| Compound | Space group | Case | Theory | Remark | Result | expt. |
|---|---|---|---|---|---|---|
| Mg2Zn3Te5 | Imm2, #44 | - | PET-MAD-S 1.6 (machine-learned potential) | - | cell volume per atom 30.5 Å^3/atom | - |
| Mg2Y Laves phase | - | Sr_Y defect, 8.33% Sr doping | LDA | - | N(E) within ~0.4 eV of EF 1.087 states/eV per atom | - |
| TaWMo3 | Cm, #8 | (010) facet, 6.7 Å thick | PET-OMat-S (machine-learned potential) | - | specific surface energy 2.89 J m-2 | - |
| MgSc4CdAl2 | R-3m, #166 | neutral Sc_Al defect, supercell of 32 atoms | LDA | - | mean outward NN displacement Δr around the defect -0.006 Å; largest atomic shift in the host crystal 0.134 Å | - |
| Cs2PdHgI5Cl | Fmm2, #42 | - | revTPSS | doubtful: it includes the strain energy of another functional's geometry | mixing energy relative to Cs2PdHgCl6 and Cs2PdHgI6 in the I4/mmm structure 3.923 meV atom⁻¹ | - |
| rock-salt ZnO | Fm-3m | Li substituting for Zn, 1 in 16 | PBEsol | - | lattice constant a 4.257 Å; ⟨d⟩ from the doped site to its 6 NNs 2.168 Å; ΔV/V (per-atom volumes) -1.181 % | - |
| clausthalite (lead selenide) | - | (110) facet, 8.6 Å thick | WC | doubtful: it includes the strain energy of another functional's geometry | specific surface energy 0.45 J m-2 | - |
| GaInO3 | R-3 | - | PBEsol | - | cell volume per atom 11.2 Å^3/atom | GaInO3 (P63/mmc): volume = 11.42 Å³/atom (diffraction) |
| Ni3Sn4 | C2/m | (110) surface, 11.6 Å film | LDA | doubtful: it includes the strain energy of another functional's geometry | specific surface energy 1.37 J m-2 | - |
| Ni3Al4 | P-1, #2 | neutral v_Ni defect (8-fold site), 35-site supercell, μ_Al at the Al-rich limit | PW91 | doubtful: it includes the strain energy of another functional's geometry | ΔEf 0.44 eV | - |
| K4ZnP2 | R-3m, #166 | Eu_K defect (10-fold site), 1 out of 16 | PBEsol | - | lattice constant a 5.566 Å; cell length c 25.54 Å; ⟨d⟩ from the doped site to its 10 NNs 3.551 Å; ΔV/V (per-atom volumes) -1.826 % | - |
| CdZnO2 | P3m1, #156 | - | PBE | - | theoretical energy separation between the highest filled and lowest empty states 0.028 eV; theoretical largest Eg near the Fermi energy 0.343 eV | - |